DFT results

When Nb$_5$FeK$_2$O$_{15}$ (Cmmm) is calculated with PBE+U, the volume is 13.5 A^3/atom.
We ran DFT-HSE06 on GaIn$_3$N$_4$ (P3m1) (biaxial ε$_∥$ = +1.5%, (0001) plane) and found that its calculated E$_g$^dir is 0.988 eV.
When Sn$_2$SeTe (Cm) is calculated with AM05, the calculated energy gap is 0.00 eV.
When BaCaZr2O6 (P4/mmm) is calculated with DFT-PBE, the density is 5.173 g cm⁻³, the ⟨d$_{NN}$⟩ is 2.250 Å, the a-axis lattice constant is 4.183 Å, the cell parameter along the c axis is 8.362 Å and the shortest distance between zirconium and a neighbouring atom is 2.046 Å.
We ran DFT-PBE on Zr$_4$HfC$_2$N$_3$ (Cm) and found that its distance from carbon to the closest atom in its first coordination shell is 2.281 Å and its longest center-to-vertex distance in the C coordination polyhedron is 2.324 Å.
When GeSi$_4$C$_5$ (R3m) is calculated with DFT-PBE, the calculated E$_g$^dir is 3.097 eV.
When Zn2GaAl3O8 (Cm) (-3% uniaxial strain along [001]) is calculated with DFT-PBE, the a-axis lattice constant is 17.43 Å, the lattice constant b is 3.176 Å, the cell parameter along the c axis is 5.240 Å, the density is 4.719 g cm⁻³, the ⟨d$_{NN}$⟩ is 1.905 Å and the distance from gallium to the closest atom in its first coordination shell is 1.824 Å.
We ran PET-OMat-S+D3(BJ) (machine-learned potential) on MgSiN$_2$ (P3m1) and found that its bulk elastic modulus is 157 GPa. In the lab, MgSiN2 (Pna21) shows a bulk modulus of 184 GPa (powder).
We ran DFT-PBEsol on AlGa$_3$InAs$_5$ (C2) (C2 site ordering, fraction of unlike pairs = 40%) and found that its density is 5.069 g cm⁻³, its ⟨d$_{NN}$⟩ is 2.473 Å, its a-axis lattice constant is 5.752 Å, its lattice constant b is 28.70 Å, its cell parameter along the c axis is 5.760 Å and its β angle of the conventional unit cell is 90.02 degrees.
We ran MACE-MPA-0 (machine-learned potential) on Au$_3$Co$_2$ (R-3m) and found that its G$_{Hill}$ is 39.95 GPa, its VRH Young's modulus is 110.1 GPa, its c$_{11}$ is 217.2 GPa, its c$_{12}$ is 139.5 GPa, its c$_{13}$ is 108.3 GPa and its c$_{33}$ is 217.3 GPa.
When Al$_2$NiCo (P4/mmm) (pressure: 4 GPa) is calculated with MEAM (force field) (remark: doubtful: it relaxed to a cell whose proportions differ from the given one's by over 8%; without LO-TO splitting), the highest-frequency Γ mode without LO–TO splitting is 454 cm-1.
When hexagonal FeSe (+1.5% (0001) biaxial strain, out-of-plane dimension fixed) is calculated with PET-OMat-S (machine-learned potential), the total energy per atom referenced to zero strain is 5.680 meV atom⁻¹ and the direction-averaged in-plane stress σ$_{ip}$ (positive for tension) is 3.482 GPa.